crystal & space group & case & theory & mean atomic volume [A^3/atom] & experiment \\
\hline
LiIrIn2 & Fm-3m & - & DFT (PBEsol) & 16.7 & volume 16.88 Å³/atom (diffraction) \\
Ga3AlAs4 & R3m & - & DFT-LDA & 22.1 & - \\
Pt2GeSi & P4/mmm & - & DFT (PBE) & 15.9 & - \\
Ta2Co & I4/mcm & - & PET-OMAD-S (machine-learned potential) & 15.1 & volume 15.49 Å³/atom (diffraction) \\
Cd2STe & P3m1 & - & rSCAN & 30.1 & - \\
L12 LuAl3 & Pm-3m & - & DFT (PBEsol) & 17.8 & - \\
TaTiC & P3m1 & - & PET-OMAD-S (machine-learned potential) & 13.2 & - \\
B2AsSb & P-4m2 & at 8 GPa & PET-OMat-S (machine-learned potential) & 15.1 & - \\
rutile tin dioxide & P4_2/mnm & under biaxial strain of -1% in the (001) plane & rigid-ion Morse (force field) & 11.8 & unstrained SnO2 (P42/mnm): volume 11.91 Å³/atom (diffraction) \\
RbYS2 & R-3m & under biaxial strain of -1% in the (0001) plane & DFT (PBEsol) & 26.0 & unstrained RbYS2 (R-3m): volume 26.95 Å³/atom (302 K, diffraction) \\
CsCl-type AuY & - & - & DFT (PBEsol) & 22.4 & volume 22.54 Å³/atom (diffraction) \\
hexagonal close-packed lutetium & - & at 0.5 GPa & PBE+D3 & 27.4 & Lu (P63/mmc) at ambient pressure: volume 29.50 Å³/atom (diffraction) \\
half-Heusler LuNiBi & F-43m & - & DFT (PBEsol) & 20.9 & - \\
SrPd2P2 & I4/mmm & - & PET-OMAD-S (machine-learned potential) & 17.2 & volume 17.48 Å³/atom (diffraction) \\
B2 cesium bromide & - & - & DFT (PBE) & 42.4 & - \\
D022 titanium trialuminide & I4/mmm & +1.6% uniaxial strain parallel to [001] & PET-MAD-S 1.6 (machine-learned potential) & 15.8 & - \\